r2SCAN+U gives Cu$_2$NiGeO$_4$ (#10) a bulk modulus of 167 GPa.
r2SCAN gives imiterite (Ag$_2$HgS$_2$) (#14) a bulk modulus of 60 GPa.
r2SCAN+rVV10 predicts that KBaCu$_2$Sb$_2$ (#99) has a bulk modulus of 38 GPa.
r2SCAN+rVV10 gives LiMg$_3$Pd$_2$AgSn$_3$ (#156) a bulk modulus of 80 GPa.
r2SCAN gives Al$_2$S$_3$ (#62) a bulk modulus of 48 GPa.
r2SCAN+rVV10 gives Os$_2$AgB$_3$ (#164) a bulk modulus of 240 GPa.
r2SCAN predicts that CoB (#62) has a bulk modulus of 326 GPa.
r2SCAN+rVV10 gives Lu3NbOs4 (P4/mmm) a bulk modulus of 188 GPa.
r2SCAN gives ScAl9N10 (P3m1) a bulk modulus of 203 GPa.
r2SCAN+U predicts that MnNbBO$_5$ (#2) has a bulk modulus of 113 GPa.
r2SCAN predicts that CsNbO$_2$F$_2$ (#38) has a bulk modulus of 59 GPa.
r2SCAN gives Ba$_5$Bi$_6$O$_{18}$ (#1) a bulk modulus of 89 GPa.
r2SCAN predicts that V$_6$IrSi (#115) has a bulk modulus of 230 GPa.
r2SCAN predicts that YAgGa$_6$ (#123) has a bulk modulus of 77 GPa.
r2SCAN predicts that HfAl3C3 (P63/mmc) has a bulk modulus of 198 GPa.
In the lab, Fe4O5 (Cmcm) shows a bulk modulus of 190 GPa (single-crystal and powder X-ray diffraction in neon). r2SCAN+U predicts that Fe$_4$O$_5$ (#63) has a bulk modulus of 189 GPa.
r2SCAN gives YScTe2Se2 (P-1) a bulk modulus of 43 GPa.
Measurements on SrMoO4 (I41/a) find a bulk modulus of 73 GPa. r2SCAN predicts that scheelite-type SrMoO4 (I41/a) has a bulk modulus of 73 GPa.
r2SCAN predicts that La$_5$Sb$_3$ (#193) has a bulk modulus of 55 GPa.
r2SCAN gives CuFe$_2$Se$_3$ (#62) a bulk modulus of 58 GPa.
r2SCAN predicts that MgSc(CN2)N (R3m) has a bulk modulus of 139 GPa.
PBEsol predicts that SrGe3Si4 (R-3m) has a bulk modulus of 71 GPa.
r2SCAN predicts that Tm$_{10}$AsS$_{11}$ (#12) has a bulk modulus of 76 GPa.
r2SCAN+rVV10 predicts that In$_5$SbTe$_4$ (#139) has a bulk modulus of 52 GPa.
r2SCAN+rVV10 gives LaNb$_3$S$_6$ (#182) a bulk modulus of 88 GPa.
r2SCAN predicts that rosiaite-type SrSb$_2$O$_6$ has a bulk modulus of 102 GPa.
r2SCAN gives ZnInAlO4 (Cmcm) a bulk modulus of 176 GPa.
r2SCAN predicts that NaLaSn (F-43m) has a bulk modulus of 34 GPa.
r2SCAN+rVV10 predicts that Ba$_2$AgBi (#225) has a bulk modulus of 31 GPa.
r2SCAN gives LaPd$_2$PtB (#99) a bulk modulus of 149 GPa.
r2SCAN gives NiSc$_5$N$_4$ (#194) a bulk modulus of 166 GPa.
r2SCAN predicts that TbZnSn (#194) has a bulk modulus of 71 GPa.